Calculated properties

Compound; Symmetry; System; expt.; Theory; Result
B-Ta2O5; -; pressurized to 3 GPa; Ta2O5 (Amm2) at ambient pressure: band gap = 4.0 eV (powder, diffuse reflectance); HISS; calculated smallest direct gap 5.827 eV
Pt2Al3; P-3m1; -; -; r2SCAN-L; volume 16.0 Å³ per atom
monoclinic Al3 As3 Ga1 P1; #8; (010)-plane biaxial strain: -0.5%; -; PET-OMAD-S (machine-learned potential); "energy relative to the unstrained cell 0.506 meV/atom; mean in-plane stress, positive in tension -0.720 GPa"
Sr2Bi2O7; Imma; +0.5% biaxial strain in the (010) plane; -; r²SCAN; volume 15.2 Å³ per atom
1T-TiS2; P-3m1; -1% uniaxial strain along [11-20]; -; r2SCAN+D3(BJ); mean transverse strain 0.193 %
tetragonal Cd1 Mg4 O5; #119; shear strain of +6.75% between the [001] and [100] directions; -; DFT-LDA; "energy relative to the unstrained cell 10.41 meV/atom; shear stress 3.997 GPa"
hexagonal Al1 Ba1 Cu2; #194; -; -; WC; volume 22.2 Å³ per atom
tetragonal Ga1 Hf2 Sb3; #115; pressurized to 3 GPa; -; rSCAN; volume 21.4 Å³ per atom